{"formula": "Sc3MgFe", "sg": "Pmma", "xc": "r2SCAN with spin–orbit coupling", "iron orbital moment m_orb for S ∥ a [μ_B]": 0.037}
{"formula": "Ba₂NH", "sg": "No. 166", "case": "C_N, in the growth that favours it most", "xc": "r2SCAN with HSE06 band edges", "E_form at the VBM (q = 0) [eV]": 1.38}
{"formula": "La₂Fe", "sg": "No. 62", "xc": "r²SCAN", "critical temperature for antiferromagnetic order [K]": 238, "mean-field ordering temperature [K]": 312, "Curie–Weiss temperature [K]": -330, "magnon bandwidth [meV]": 101, "spin-wave velocity vsw (maximum) [km s⁻¹]": 53, "slowest spin-wave velocity vsw [km s⁻¹]": 33}
{"formula": "VF₃", "sg": "No. 14", "xc": "r2SCAN with spin–orbit coupling", "magneto-crystalline anisotropy energy density K_MCA [MJ/m³]": 0.060, "magnetic anisotropy ΔE [meV per magnetic atom]": 0.019}
{"formula": "I4̄2d MgGeAs₂(001)/F4̄3m InP(100) interface", "xc": "r2SCAN+rVV10", "W_sep [J/m2]": 1.93, "interfacial dipole shift [eV]": -0.18}
{"formula": "baddeleyite-type NbON", "sg": "No. 14", "case": "C_O", "xc": "r2SCAN with HSE06 band edges", "transition level (4+/2+) above Ev [eV]": 1.56, "transition level (4+/2+) below Ec [eV]": 1.21}
{"formula": "BaIr₂P₂", "sg": "No. 139", "xc": "r²SCAN", "principal EFG component Vzz at the Ir site [×10²¹ V/m²]": 3.08, "asymmetry parameter η of the Ir EFG tensor": 0.00}
{"formula": "Co₂CuAl₃", "sg": "No. 123", "xc": "r2SCAN with spin–orbit coupling", "cobalt orbital moment m_orb for S ∥ a [μ_B]": 0.027, "m_orb(Co) for M ∥ c [μ_B]": 0.026}
{"formula": "ZrAuAl", "sg": "No. 62", "xc": "r²SCAN", "abs(CQ) for Au [MHz]": 167, "highest Au NQR frequency [MHz]": 84.4}
{"formula": "Zn₂In₂O₅", "sg": "No. 160", "xc": "r²SCAN", "m* (hole polaron) [m_0]": 11}
{"formula": "Ba₃Sr₂Ti₅O₁₅", "sg": "No. 12", "case": "on the r2SCAN structure", "xc": "G0W0 from PBE", "computed Eg (direct) [eV]": 3.42, "observed": "Ba0.6Sr0.4TiO3 (alloy, Pm-3m): smallest direct gap 3.55 eV (film, optical transmission)"}
{"formula": "MnAu₆Sn", "sg": "No. 12", "xc": "r2SCAN with spin–orbit coupling", "orbital contribution to the Mn magnetic moment with spins oriented along [−0.90 0 1] [μ_B]": -0.002, "Mn orbital moment for magnetization along the b axis [μ_B]": 0.004}
{"formula": "BiMnO4", "sg": "Cmcm", "xc": "r2SCAN+U shifted to the HSE06 gap", "photon energy hν at the 10 per micron onset of direct absorption [eV]": 2.99}
{"formula": "CdGa4As4Se", "sg": "R3m", "xc": "r²SCAN", "root-mean-square displacement of Cd along one axis at 298 K [Å]": 0.132, "root-mean-square displacement of Ga along one axis at 298 K [Å]": 0.097, "root-mean-square displacement of As along one axis at 298 K [Å]": 0.091, "root-mean-square displacement of Se along one axis at 298 K [Å]": 0.113}
{"formula": "MgCoFeO4", "sg": "P4122", "xc": "r2SCAN+U", "compression modulus [GPa]": 194}
{"formula": "Rb₂(OH)Br", "sg": "No. 11", "case": "Ba_Rb, site 2e at 0.22 0.25 0.96, in the growth that favours it most", "xc": "r2SCAN+rVV10 with HSE06 band edges", "remark": "further charges may be stable", "energy of defect formation with the Fermi level at the gap centre [eV]": -0.37}